Simulation summary

We ran r2SCAN+D4 on BaMgOPo (P6_3mc) ((0001) in-plane biaxial strain of +3%, no out-of-plane cell relaxation) and found that its calculated Eg is 2.35 eV.
We ran PET-OMat-S (machine-learned potential) on Ca2AlCoO5 (P1) (remark: not the ground state) and found that its average volume per atom is 11.9 Å³/atom.
We ran r2SCAN-L on GePbSi2C3Sn (Cm) (remark: doubtful: it includes the strain energy of another functional's geometry) and found that its ΔEf is 0.60 eV atom⁻¹.
We ran DFT (LDA) on Mo6IrCu (Pm-3) and found that its calculated Eg is 0.00 eV.
We ran DFT-r2SCAN on CsMgAgO2 (Cmme) (remark: without LO-TO splitting) and found that its maximum zone-center phonon frequency (no LO-TO splitting) is 555 cm⁻¹.
When ordered Ga1.5Al0.5NP (P3m1) (under uniaxial strain of +1.5% in the [11-20] direction, other dimensions fixed) is calculated with DFT-PBEsol, the mean nearest-neighbour distance is 2.052 angstrom, the d_min(P–first shell) is 2.264 angstrom and the longest P–neighbour distance in the first coordination sphere is 2.358 angstrom.
When Ba2CaWO6 (C2/m) (+2% uniaxial strain along [001]) is calculated with TPSS, the calculated Eg is 2.91 eV. When unstrained Ba2CaWO6 (I4/m) is measured, the band gap is 3.6 eV (powder, diffuse reflectance).
We ran PET-MAD-S 1.6 (machine-learned potential) on HfSn3O8 (C222) and found that its Tr(κL)/3 at 300 K is 17.23 W m-1 K-1 and its mean phonon thermal conductivity κph at 300 K, excluding phonon-isotope scattering is 17.51 W m-1 K-1.
We ran DFT-HSE06 on ScInZr2C4 (Cmmm) and found that its ΔEf is -0.07 eV atom⁻¹.
We ran DFT-r2SCAN on VSiC2 (R3m) and found that its ρ is 3.920 g cm⁻³, its mean nearest-neighbour distance is 1.905 angstrom, its unit-cell parameter a is 3.095 angstrom, its lattice constant c is 15.79 angstrom and its avg. NN distance at the V site (4 neighbors) is 1.956 angstrom.
When ordered Mg0.4Zn0.6S0.2Te0.8 (R3m) (ε_biax = +1.5% in the (11-20) plane) is calculated with DFT-r2SCAN, the average volume per atom is 28.9 Å³/atom.
When YAu2Sn (I4/mmm) is calculated with AM05, the density of electronic states g(E) within roughly 0.2 eV on either side of the Fermi level is 0.317 states/eV per atom and the average Fermi velocity is 10.43 10⁵ m/s.
When TiO2-II (Pbcn) (under uniaxial strain of +1.2% in the [010] direction) is calculated with mBEEF, the calculated lowest direct bandgap is 3.111 eV. As measured, unstrained TiO2 (anatase, I41/amd) has a smallest direct gap of 3.5 eV.
When TaNbRuN3 (Amm2) is calculated with HSEsol, the density of electronic states g(E) within roughly 0.2 eV on either side of the Fermi level is 0.267 states/eV per atom.
When ordered CdS0.75Se0.125Te0.125 (R3m) (under uniaxial strain of -2% in the [0001] direction) is calculated with r2SCAN50, the calculated lowest direct bandgap is 2.916 eV, the E(ε) − E(0) is 2.384 meV/atom and the tension-positive uniaxial stress is -1.425 GPa.
We ran DFT-PBEsol on ordered In0.5Al0.5As0.25Sb0.75 (P3m1) and found that its Hill shear modulus is 24.29 GPa, its aggregate Young's modulus Y (VRH) is 62.82 GPa, its C11 is 85.45 GPa, its C12 is 37.66 GPa, its C13 is 26.86 GPa and its C33 is 102.5 GPa.